ReCo2Si in Fm-3m, at the lattice parameters of MnCo2Si by r²SCAN → density of states within about 0.2 eV of the Fermi level 0.589 states/eV per atom, mean Fermi velocity 3.566 10⁵ m/s, spin polarisation near the Fermi level -11.14 %, largest spin moment on one atom 1.599 μB
PbHg4Se2Te3 in C2/m by GGA-PBEsol → density 9.722 g/cm³, mean distance to the nearest neighbour 2.927 Å, lattice constant a 13.93 Å, lattice constant b 4.189 Å, lattice constant c 10.34 Å, β of the conventional cell 118.6 °
Ru2CoNiSi4 in Cmmm, +0.5% isotropic strain within the (010) plane by r²SCAN → volume 12 Å³ per atom
HfVW2N2 in Amm2 by HSE → density of states within about 0.2 eV of the Fermi level 0.397 states/eV per atom
Mn2Co3Si in P63/mmc by WC → theoretical band gap 0.0 eV
LaCe2Sn3Bi6 in C2/m, +3% uniaxial deformation along [010] by r²SCAN → longest distance from La to its first shell of neighbours 3.654 Å, mean transverse strain -1.030 %
Zr4Ni4LiAg in P4/mnc by r²SCAN → volume 17 Å³ per atom
Zr2TiPtSe8 in P2/m, pressurized to 4 GPa by r2SCAN+D3(BJ) → theoretical band gap 0.0 eV
CrPt in Pmma, -1% biaxial strain in the (001) plane by r²SCAN → density of states within about 0.4 eV of the Fermi level 0.993 states/eV per atom, largest spin moment on one atom 3.090 μB, energy relative to the unstrained cell 2.926 meV/atom, mean in-plane stress, positive in tension -3.392 GPa [measured: unstrained CrPt (P4/mmm): ordered moment 2.24 μB (for Cr, neutron diffraction)]
CoPt2Ni3 in Pmmm, pressurized to 4 GPa by r²SCAN → lattice constant a 2.624 Å, lattice constant c 7.880 Å, density 14.21 g/cm³, mean distance to the nearest neighbour 2.493 Å, mean distance from the Co site to its 12 nearest neighbours 2.530 Å
MnNiSeS3 in Cm by DFT-LDA → net magnetic moment 0.4 μB per atom
Ba2PdCu3Ga4 in P-4m2 by r²SCAN → bulk modulus 39 GPa
Zn7STe6 in I-4m2 by Stillinger-Weber (force field) → lowest optical phonon at the zone centre (negative if imaginary) 33.82 cm⁻¹
InCrO2 in C2/m, +1.5% isotropic strain within the (010) plane by PBEsol+DMFT → largest lasting moment of a d shell in the paramagnet 2.929 μB, largest instantaneous moment of a d shell 3.072 μB
ordered Hf0.5Ti0.5Zr2Si2 in P4/m, -2% isotropic strain within the (001) plane by r²SCAN → lattice constant a 6.825 Å, lattice constant c 3.794 Å, density 6.612 g/cm³, mean distance to the nearest neighbour 2.588 Å, shortest distance from Ti to its first shell of neighbours 2.675 Å, longest distance from Ti to its first shell of neighbours 2.675 Å
SrTiAs2O8 in C2/c by GGA-PBEsol → formation energy -2.1 eV per atom
Cd6HgTe7 in R3m by MACE-MPA-0 (machine-learned potential) → elastic constant C44 10.40 GPa, Poisson's ratio (Hill average) 0.338, longitudinal speed of sound in a polycrystal 2.955 km/s, transverse speed of sound in a polycrystal 1.461 km/s, elastic Debye temperature 146.8 K
Ba3Ga2O6 in I4/mmm, pressurized to 10 GPa by r²SCAN → change in volume -7.352 %
B2 CoGa in Pm-3m, +0.75% isotropic strain within the (111) plane by OFR2 → density of states within about 0.2 eV of the Fermi level 0.685 states/eV per atom, mean Fermi velocity 2.567 10⁵ m/s, energy relative to the unstrained cell 0.983 meV/atom, mean in-plane stress, positive in tension 2.942 GPa
V2Ni3Pd3 in Fmmm, at the lattice parameters of V2Pd3Au3 by r2SCAN+rVV10 (remark: doubtful) → density of states within about 0.2 eV of the Fermi level 1.132 states/eV per atom, spin polarisation near the Fermi level 83.17 %, largest spin moment on one atom 2.272 μB
ordered Sc0.5Ga0.25Al0.25N in I-4, uniaxial strain ∥ [110]: +3%, transverse dimensions constant by DSH → theoretical smallest direct gap 4.796 eV
C8H9NS in P-1 by SevenNet-0 (machine-learned potential) (remark: doubtful: it includes the strain energy of another functional's geometry) → formation energy -0.1 eV per atom
MgCd2Te3 in Cc, -0.5% uniaxial deformation along [010] by HSE → theoretical band gap 2.1 eV
LaInCu2Te4 in P2/m, on the lattice of YInCu2Te4 by M08-HX → onset of strong absorption (10 per μm) 3.171 eV, reflectance at 589 nm 24.98 %, refractive index at 589 nm 2.998, extinction coefficient at 589 nm 0.000, refractive index at 193 nm 2.634, extinction coefficient at 193 nm 2.250
Ag2CuAu9 in C2/m by PET-OMat-S (machine-learned potential) (remark: without LO-TO splitting) → highest zone-center phonon frequency 147 cm⁻¹
Sc3Ti2N4 in R-3m by GGA-PBEsol → theoretical band gap 0.0 eV
CsKGe2As2 in P3m1 by PET-OMat-S+D3(BJ) (machine-learned potential) → formation energy -0.3 eV per atom
keatite (SiO2) in P43212, -4.5% uniaxial strain along [110], other dimensions held by r²SCAN (remark: doubtful) → hole mass (harmonic mean over directions) 3.696 m_e
ordered AgSbSe0.5S2.5 in Cm, pressurized to 3 GPa by GGA-PBEsol → volume 22 Å³ per atom
C4H12Si in Pnma by non-SCC DFTB+LJ (tight binding) → theoretical smallest direct gap 13.23 eV
V7Ge in I4/mmm by r²SCAN → volume 13 Å³ per atom
ordered Sc4Sn0.5Si1.5N in Amm2 by GGA-PBEsol → density of states within about 0.4 eV of the Fermi level 0.640 states/eV per atom